| crystal | space group | system | functional | remark | result | experiment |
|---|---|---|---|---|---|---|
| FeCuGa2 | P4/mmm | +1.2% uniaxial strain along [001] | PBEsol | - | net spin moment 0.4 μ_B/atom | - |
| ordered In0.5Sc0.5N | No. 164 | - | r²SCAN | - | volume 14 Å³ per atom | - |
| K3AlF6 | Fm-3m | started as Fm-3m | DSH | - | calculated minimum direct band gap 12.89 eV | - |
| C4H5N3O2 | No. 1 | pressurized to 2 GPa | HSE06+D3 | - | longest center-to-vertex distance in the C coordination polyhedron 1.403 angstrom; ΔV/V -10.08 % | - |
| Ge4MoTi | No. 22 | - | r²SCAN | - | ΔE_f -0.2 eV/atom | - |
| FeLa3Mg | No. 221 | - | MACE-MPA-0 (machine-learned potential) | without LO-TO splitting | maximum zone-center phonon frequency (no LO-TO splitting) 160 1/cm | - |
| Ni4InGa5 | Cm | - | PBEsol | - | density 8.209 g cm⁻³; nearest-neighbor distance averaged over all atoms 2.428 angstrom; unit-cell edge length a 12.14 angstrom; lattice parameter b 4.048 angstrom; c lattice constant 7.028 angstrom; conventional unit-cell parameter β 125.1 ° | - |
| Pb | No. 229 | - | MACE-MPA-0 (machine-learned potential) | doubtful: the cell is unstable against strain in DFT | c11 31.65 GPa; c12 39.90 GPa; c44 14.43 GPa | - |
| AuSn | No. 11 | - | RPA@r2SCAN | doubtful: it includes the strain energy of another functional's geometry | ΔE_f -0.1 eV/atom | AuSn (P63/mmc): formation enthalpy = -30.5 kJ/mol (at 273 K, by metal solution calorimetry) |
| Mn4Si7 | P-4c2 | +1.6% uniaxial strain along [001] | LAK | doubtful | directional harmonic mean hole mass ⟨1/m_h*⟩⁻¹ 2.557 m_e | - |
| wolframite InO4Ta | - | (010) biaxial strain, ε = +2% | r²SCAN | - | median photon energy hν for optical transitions 8.015 eV; energy difference ΔE with respect to the unstrained lattice 8.743 meV atom⁻¹; half-trace of the in-plane stress tensor (compression negative) 5.963 GPa | - |
| L12 Pd3Sn | - | - | PBEsol | - | volume 16 Å³ per atom | volume = 15.71 Å³/atom (diffraction) |